First-principles data

Pt2LaGeSi(100) surface (P4/nmm), 6.5 Å film by PBEsol -> density of states within about 0.2 eV of the Fermi energy 0.641 states/eV per atom
W4Te3S5, sheet by LDA (remark: doubtful: it includes the strain energy of another functional's geometry) -> mixing energy relative to isostructural WTe2 and WS2 sheets -33.88 meV atom⁻¹
MoWTe4 (C2/m), nanosheet, 1 layer by r2SCAN -> ionization potential (IP) 4.91 eV
GeSi3O8(010) surface (Immm), 9.0 Å film by HSE06@PBE -> E_vac − E_CBM 4.13 eV
Zn2CdTe3(11-20) surface (P3m1), 6.7 Å film by PBEsol (remark: doubtful: it includes the strain energy of another functional's geometry) -> surface energy per unit area 0.38 J/m2
TaPO5 (P4/nmm) by PBE -> cell volume per atom 12.3 Å³/atom; vs expt.: TaPO5 (P21/c): volume = 14.08 Å³/atom (diffraction)
CdSr (Pm-3m), barium incorporated on the strontium sublattice, 1 in 16 by PBEsol -> density of states within about 0.4 eV of the Fermi energy 0.714 states/eV per atom
Nb2CoCuSn2 (P3m1), (11-20) surface, 4.3 Å film by PBE -> density of states within about 0.2 eV of the Fermi energy 0.970 states/eV per atom